Calculated properties

Sc2TcZn in #225 by linear response in PBEsol -> EPC constant λ 0.47
LuPdZn in #189 by linear response in PBEsol -> EPC constant λ 0.60
SrNiP in P-6m2 by linear response in PBEsol -> EPC constant λ 0.30
GeHRhSc in #129 by linear response in PBEsol -> EPC constant λ 0.47
Al2B6Mg in #191 by linear response in r2SCAN -> EPC constant λ 0.25
GeLiRhSc in #216 by linear response in PBEsol -> EPC constant λ 0.53
Sc5S4 in P-3m1 by linear response in PBEsol -> EPC constant λ 0.58
GeHfRh in #189 by linear response in r2SCAN -> EPC constant λ 0.72; vs measured: electron–phonon coupling constant 0.49 (single crystal, by McMillan's formula, McMillan formula from measured Tc and Debye temperature)
H4IrMg2 in #12 by linear response in r2SCAN -> EPC constant λ 0.60
ordered Ba0.25Sr0.5Ca0.25 in #123 by linear response in PBEsol -> EPC constant λ 0.19
BiPtTe in #156 by linear response in PBEsol -> EPC constant λ 0.58
B2Mo3 in #127 by linear response in PBEsol -> EPC constant λ 0.62
orthorhombic NbO3Sr by linear response in PBEsol -> EPC constant λ 0.23
B2NTi2 in #166 by linear response in PBEsol -> EPC constant λ 0.60
AcHSi in #63 by linear response in PBEsol -> EPC constant λ 0.26
Pb6S7Tl in #148 by linear response in r2SCAN -> EPC constant λ 0.99
As3Pb in #166 by linear response in PBEsol -> EPC constant λ 0.39
H2LaPd2 in #191 by linear response in PBEsol -> EPC constant λ 0.49
InRhSn in #216 by linear response in PBEsol -> EPC constant λ 0.52
La3Sb2Te in #71 by linear response in PBEsol -> EPC constant λ 0.19
Ba2CuSi in #194 by linear response in PBEsol -> EPC constant λ 0.60
AgBaH3 in #221 by linear response in PBEsol -> EPC constant λ 0.53
AsKRu in #129 by linear response in PBEsol -> EPC constant λ 0.19
CaRuSi in P4/nmm by linear response in PBEsol -> EPC constant λ 0.20
Nb4Ru4TcY in #166 by linear response in PBEsol -> EPC constant λ 1.21
CuScSi in #186 by linear response in PBEsol -> EPC constant λ 0.07
OY in #225 by linear response in PBEsol -> EPC constant λ 1.04
Au2C2NbTi3 in #156 by linear response in PBEsol -> EPC constant λ 0.56
B2CLaPd2 in #139 by linear response in PBEsol -> EPC constant λ 0.46
Br2CTi2 in #164 by linear response in PBEsol -> EPC constant λ 0.12
AsCu in #194 by linear response in PBEsol -> EPC constant λ 0.72
InPb3Te4 in #221 by linear response in PBEsol -> EPC constant λ 1.44